{"compound": "beta-silicon carbide", "system": "under biaxial strain of +4.5% in the (110) plane", "measured": "unstrained SiC (3C, F-43m): band gap 2.23 eV", "method": "GW (G0W0@PBE)", "computed bandgap energy [eV]": 1.84}
{"compound": "α-quartz SiO2", "space_group": "P3121", "system": "+1.2% biaxial strain in the (0001) plane", "method": "DFT-PBEsol", "ΔE vs. the undeformed cell [meV/atom]": 0.443, "avg. in-plane stress (+ = tension) [GPa]": 0.859}
{"compound": "Al2SbP", "space_group": "P-4m2", "method": "DFT-PBE", "transverse elastic wave velocity in the polycrystal [km s⁻¹]": 3.270, "Debye temperature from elastic constants [K]": 369.3}
{"compound": "B2 IrAl", "space_group": "Pm-3m", "method": "DFT-PBEsol", "remark": "doubtful", "electronic DOS in a window of about ±0.4 eV centered on the Fermi energy [states/eV per atom]": 0.257}
{"compound": "RuIrGeV", "space_group": "P4mm", "method": "AM05", "electronic DOS in a window of about ±0.2 eV centered on the Fermi energy [states/eV per atom]": 0.840, "average Fermi velocity [10⁵ m/s]": 3.815}
{"compound": "CMo₂Si", "space_group": "P-6m2", "method": "DFT-r2SCAN", "heat of formation [eV/atom]": -0.10}
{"compound": "AlCNTi", "space_group": "R3m", "method": "DFT-r2SCAN", "electronic DOS in a window of about ±0.2 eV centered on the Fermi energy [states/eV per atom]": 0.031}
{"compound": "hexagonal NiSe", "space_group": "P63/mmc", "method": "PET-OMat-S (machine-learned potential)", "K0 [GPa]": 110}
{"compound": "MgZn2O3", "space_group": "P3m1", "system": "+1.5% uniaxial strain along [0001]", "method": "DFT-PBEsol", "mean strain normal to the load axis [%]": -0.421}
{"compound": "rock-salt SrSe", "space_group": "Fm-3m", "measured": "volume 30.23 Å³/atom (diffraction)", "method": "SCAN", "cell volume per atom [A^3/atom]": 30.8}
{"compound": "ordered PbSe₀.₇₅S₀.₂₅", "space_group": "Pm-3m", "method": "PET-OMAD-S (machine-learned potential)", "enthalpy of mixing ΔH_mix from the Fm-3m end members PbSe and PbS [meV/atom]": 8.087}
{"compound": "TaWNb2", "space_group": "Fm-3m", "method": "PET-MAD-S 1.6 (machine-learned potential)", "wavenumber of the lowest-lying optical phonon at the Brillouin zone centre (negative if imaginary) [cm⁻¹]": 107.5}